According to r2SCAN+SOC, the (10-10) surface of ZrS (space group P63/mmc) (11.6 Å film) has a work function Φ of 3.6 eV.

At the WC level, a (10-10)-oriented slab of ZnTe (film thickness ~11 Å) shows an ionization potential (IP) of 5.1 eV.

At the DFT-LDA level, trigonal Ga₂AsBi (space group P3m1, No. 156) shows a minimum optical phonon frequency ω_min at the Γ point (imaginary modes negative) of 31.43 cm-1.

According to r²SCAN, the (0001) surface of 4H-Ge (space group P63/mmc) (13.1 Å film, hydrogen-capped) has an ionization potential (IP) of 4.5 eV.

According to MACE-MPA-0 (machine-learned potential), wurtzite-stannite MnCu₂SiS₄ has an average volume per atom of 19 Å^3/atom.

At the r²SCAN level, a two-dimensional crystal of monoclinic Mo₃S₄Se₂ (space group Cm, No. 8) (2-layer stack) (remark: doubtful) shows an EA of 3.8 eV.

According to GGA-PBE, neutral Nᵢ in tetragonal Co₃S₄ (space group I4₁/amd, No. 141) (28-atom supercell) has a largest displacement of a host atom of 0.683 Å.

At the GGA-PBEsol level, macedonite (TiPbO₃) shows a unit cell dimension a of 3.871 Å and a c lattice constant of 4.232 Å. Experiment gives TiPbO3 (P4mm) a = 3.9 Å (tetragonal perovskite, ceramic, 300 K, powder XRD).

According to SevenNet-0 (machine-learned potential), trigonal CdSiNSb (space group P3m1, No. 156) has an average volume per atom of 21 Å^3/atom.

At the DFT-LDA level, a ferroelectric orthorhombic ZrO₂(1 0 0) slab (film 10.6 angstroms in thickness) shows an ionization potential (IP) of 7.3 eV.

According to DFT-LDA, perovskite CrYO₃ (remark: not the ground state; doubtful: it includes the strain energy of another functional's geometry) has an enthalpy of formation of -3.2 eV per atom.

According to GGA-PBE, a trigonal Sc₂CSe(11-20) slab (space group P3m1, No. 156) (film 7.6 angstroms in thickness) has an ionization potential (IP) of 3.8 eV.

At the GGA-PBEsol level, an orthorhombic WMo₃Si₈(0 1 0) slab (space group Immm, No. 71) (film 3.9 angstroms in thickness) shows a D(E) averaged from about 0.2 eV below to about 0.2 eV above E_F of 1.096 states/eV per atom.

At the PBE+D3(BJ) level, a neutral Ta-on-Mo antisite in NbMo2TaS8 (space group P-6m2) (36-atom cell, from the pure elements) shows an E_f of -0.5 eV.

At the GGA-PBE level, a monoclinic AuSe(0 1 0) slab (space group C2/m, No. 12) (film 7.5 angstroms in thickness) shows a work function Φ of 4.9 eV.

According to WC, a monoclinic WZnO₄(0 0 1) slab (film 12.3 angstroms in thickness) (remark: doubtful: it includes the strain energy of another functional's geometry) has a surface energy γ of 1.1 J/m^2.

According to GGA-PBEsol, a (110)-oriented slab of PtFe (thickness ≈ 8 Å, Ni substituted for the outermost Fe) has a magnetic moment of 1.1 μB/atom.

According to GGA-PBEsol, triclinic Mg₂Ag₄Ge₂Te₇S (space group P1, No. 1) has an average volume per atom of 30 Å^3/atom.

At the HSE level, a two-dimensional crystal of PtSnZr₂Se₈ (remark: doubtful: it includes the strain energy of another functional's geometry) shows a ΔE_mix vs. isostructural 2D ZrSnSe₄ and 2D ZrPtSe₄ of -9.318 meV/atom.

At the GGA-PBEsol level, a tetragonal NiPdMn₂(1 1 0) slab (space group P4/mmm, No. 123) (film 6.1 angstroms in thickness) shows a magnetic moment of 2.2 μB/atom.

According to WC, a trigonal AlGaAsSb(11-20) slab (space group P3m1, No. 156) (film 4.2 angstroms in thickness) has an ionization potential (IP) of 5.3 eV.

At the MACE-MPA-0 (machine-learned potential) level, monoclinic TaAlO₄ (space group C2/m, No. 12) shows an average volume per atom of 12 Å^3/atom. As measured, TaAlO4 (C2/m) has a volume of 11.73 Å³/atom (diffraction).

According to PET-OMAD-S (machine-learned potential), orthorhombic VScB₂ (space group Pmn2₁, No. 31) has a minimum optical phonon frequency ω_min at the Γ point (imaginary modes negative) of 243.7 cm-1.

At the SevenNet-l3i5 (machine-learned potential) level, neutral v(O) (next to 1 Ge) in tetragonal Hf₂GeSiO₈ (space group I-4, No. 82) (24-atom supercell, elemental reference states) shows an E_f of 3.8 eV.